| Compound | Symmetry | Case | measured | Functional | Remark | Result |
|---|---|---|---|---|---|---|
| Zn3Hg3Se5Te | P3m1 | - | - | Stillinger-Weber (force field) | - | G_VRH 21.74 GPa; VRH-averaged elastic modulus E 58.15 GPa; C11 95.92 GPa; C12 46.98 GPa; C13 40.86 GPa; C33 87.58 GPa |
| CsK2OCl | P4/mbm | - | - | MACE-MPA-0 (machine-learned potential) | - | mean atomic volume 30.7 Å3/atom |
| tetragonal tungsten hemiboride | #140 | - | volume = 12.26 Å³/atom (diffraction) | HSE06 | - | mean atomic volume 12.2 Å3/atom |
| tetragonal lithium yttrium oxide LiYO2 | #129 | - | - | MACE-MPA-0+D3(BJ) (machine-learned potential) | - | lowest q = 0 optical phonon frequency ν_opt (minus sign if imaginary) -62.10 cm⁻¹ |
| chlorothiazide (C7H6ClN3O4S2) | #1 | (001) biaxial strain, ε = +0.5% | unstrained C7H6ClN3O4S2 (P1): volume = 11.34 Å³/atom (130 K, diffraction) | HSE06+D3 | - | mean atomic volume 11.4 Å3/atom |
| tetragonal CrPd2Ni intermetallic | #119 | - | - | r2SCAN | - | DOS within ~0.4 eV of EF 1.107 states/eV per atom; near-EF spin polarization -19.16 %; maximum local spin moment 3.357 μB |
| tetragonal BaCdAsF | #129 | -1.5% [001] uniaxial strain | - | PBEsol | - | calculated bandgap energy 0.82 eV |
| trigonal BaLuO6I | #149 | - | - | SevenNet-0 (machine-learned potential) | - | K0 70 GPa |
| orthorhombic CrRhNi2 intermetallic | #22 | (001) biaxial strain, ε = +1.2% | - | mBEEF | - | DOS within ~0.4 eV of EF 1.000 states/eV per atom; near-EF spin polarization -17.83 %; maximum local spin moment 2.988 μB |
| CaNiO | P42/mmc | on the lattice of CaNiN | - | LDA | - | calculated bandgap energy 0.00 eV |
| Si3Ge6C | R3m | - | - | PET-OMAD-S (machine-learned potential) | - | G_VRH 44.94 GPa; VRH-averaged elastic modulus E 113.7 GPa; C11 140.8 GPa; C12 49.79 GPa; C13 44.23 GPa; C33 170.6 GPa |
| rhombohedral magnesium lead mercury telluride Mg2PbHg4Te7 | #160 | - | - | r2SCAN | - | formation enthalpy -0.44 eV/atom |
| cubic RhPt3 intermetallic | #221 | (001) biaxial strain, ε = +1.2% | - | PBEsol | - | mean atomic volume 14.8 Å3/atom |
| cubic LiVPtHg intermetallic | #216 | - | - | LDA | without LO-TO splitting | highest optical phonon frequency at Γ 394 cm⁻¹ |
| orthorhombic Fe8Au intermetallic | #71 | treated as non-magnetic | - | PBEsol | doubtful: the cells may differ in a second way, such as a distortion that only some of them made, so their differences needn't come from the stated change | density ρ 11.13 g/cm3; nearest-neighbor distance averaged over all atoms 2.316 angstrom |
| hexagonal niobium(IV) carbide | #187 | - | NbC (Fm-3m): shear modulus = 198 GPa (room-temperature experiment of Brown et al. 1966), Young's modulus = 580 GPa | HSE06 | - | DOS within ~0.2 eV of EF 0.651 states/eV per atom; average Fermi velocity 4.337 10⁵ m/s; G_VRH 100.5 GPa; VRH-averaged elastic modulus E 270.8 GPa; C11 501.8 GPa; C12 180.5 GPa |
| monoclinic AuAg intermetallic | #11 | - | - | PBEsol | - | mean atomic volume 16.8 Å3/atom |
| Co7Cu | Fm-3m | - | - | BEEF-vdW | - | total magnetic moment per atom 1.48 μ_B/atom |
| tetragonal copper(II) niobate | #136 | - | - | HSE06 | - | maximum local spin moment 0.789 μB |
| InNbCl5 | Imma | - | - | PBEsol | - | density ρ 2.878 g/cm3; nearest-neighbor distance averaged over all atoms 2.483 angstrom; cell parameter a 8.319 angstrom; unit-cell edge length b 9.470 angstrom; length of lattice vector c 11.28 angstrom; average first-shell bond length around the Cl site 2.389 angstrom |
| rhombohedral LaClAt2 | #160 | - | - | r2SCAN+D3(BJ) | doubtful | me* 1.10 m_0 |
| trigonal TaNb2MoCo8 intermetallic | #156 | 2.5 GPa | - | PBEsol | - | cell parameter a 4.669 angstrom; length of lattice vector c 7.605 angstrom; density ρ 10.80 g/cm3; nearest-neighbor distance averaged over all atoms 2.448 angstrom; minimum first-shell coordination distance d_min of Mo 2.729 angstrom; maximum distance from Mo to its first-shell neighbors 2.848 angstrom |
| C6Al2Cl10N2S4 | P-1 | at 6 GPa | C6Al2Cl10N2S4 (P-1) at ambient pressure: volume = 22.63 Å³/atom (293 K, diffraction) | r2SCAN+rVV10 | - | mean atomic volume 17.2 Å3/atom |
| rhombohedral IrZn2Cu4 intermetallic | #160 | - | - | PET-OMat-S (machine-learned potential) | - | lowest q = 0 optical phonon frequency ν_opt (minus sign if imaginary) 35.40 cm⁻¹ |
| tetragonal W5Ta intermetallic | #123 | - | - | PBEsol | - | DOS within ~0.2 eV of EF 0.404 states/eV per atom |
| cubic copper bismuth telluride Cu3BiTe4 | #215 | - | - | MACE-MPA-0 (machine-learned potential) | - | mean atomic volume 29.5 Å3/atom |
| monoclinic iron nickel telluride FeNi2Te4 | #12 | (100) biaxial strain, ε = +0.5% | - | PET-OMat-S (machine-learned potential) | - | strain energy per atom 0.443 meV atom⁻¹; mean in-plane stress (negative in compression) 0.686 GPa |
| orthorhombic scandium indium aluminum nitride Sc3InAl2N6 | #38 | -2.4% [010] uniaxial strain | - | PET-OMAD-S (machine-learned potential) | - | mean atomic volume 10.4 Å3/atom |
| cubic lithium silver hafnium telluride LiAg3HfTe4 | #215 | - | - | PET-MAD-S 1.6 (machine-learned potential) | - | lowest q = 0 optical phonon frequency ν_opt (minus sign if imaginary) 33.36 cm⁻¹ |
| monoclinic Ca3Hg2AsP3 | #8 | - | - | PET-OMAD-S (machine-learned potential) | - | mean atomic volume 21.8 Å3/atom |
| tetragonal indium selenide In3Se | #139 | - | - | PBEsol+SOC | - | DOS within ~0.2 eV of EF 0.342 states/eV per atom |
| trigonal silver tin antimonide AgSnSb | #156 | (0001) biaxial strain, ε = -0.5% | - | r2SCAN | - | DOS within ~0.2 eV of EF 0.412 states/eV per atom; average Fermi velocity 8.727 10⁵ m/s; strain energy per atom 0.161 meV atom⁻¹; mean in-plane stress (negative in compression) -0.205 GPa |